First-principles data

- TiVO₄ (space group #65), constrained to the CrVO₄ lattice: PBE net magnetization 0.17 μB/atom
- LiPdCoF₆ (space group #102): PBE+U net magnetization 0.22 μB/atom
- MoZr₂Se₆ (space group #12): HSEsol (remark: not the ground state) net magnetization 0.22 μB/atom
- Hf10NiBi5 (space group I422): PBE net magnetization 0.00 μB/atom
- FePb₂TaO₆ (space group #51): PBEsol (remark: not the ground state) net magnetization 0.43 μB/atom
- MnAl2Te4 (space group Fmm2), -0.8% biaxial strain in the (001) plane: PBE net magnetization 0.00 μB/atom
- TmLi2In (space group Fm-3m), on the lattice of TmAu2In: PW91 net magnetization 0.37 μB/atom
- CdCl2-type CoCl2 (space group R-3m), -2.25% biaxial strain in the (0001) plane: LDA net magnetization 1.00 μB/atom
- MnTe (space group #225): HSE06 (remark: not the ground state; doubtful: the k-mesh, or the interpolation on it, may be too coarse) net magnetization 2.48 μB/atom
- Mn₇NiCr₄O₁₆ (space group #21): r²SCAN net magnetization 0.11 μB/atom
- double perovskite FeMn₂ReO₆: r²SCAN net magnetization 0.00 μB/atom [measured: saturation moment per atom = 0.5 μB (magnetisation)]
- Cr₃CoS₄Br₄, nanosheet, uniaxially strained by +2.4% along a shortest lattice vector, transverse dimensions unchanged: HSE06 net magnetization 0.75 μB/atom
- MnAl (space group #221), constrained to the MnRh lattice: PBEsol net magnetization 0.98 μB/atom
- ordered FeSe₀.₅Te₀.₅ (space group #59): PBE net magnetization 0.80 μB/atom
- Sr₃Co₃Cu₅Cd₄ (space group #186): PBE net magnetization 0.22 μB/atom
- SmAlGe (space group #109): PBE net magnetization 1.94 μB/atom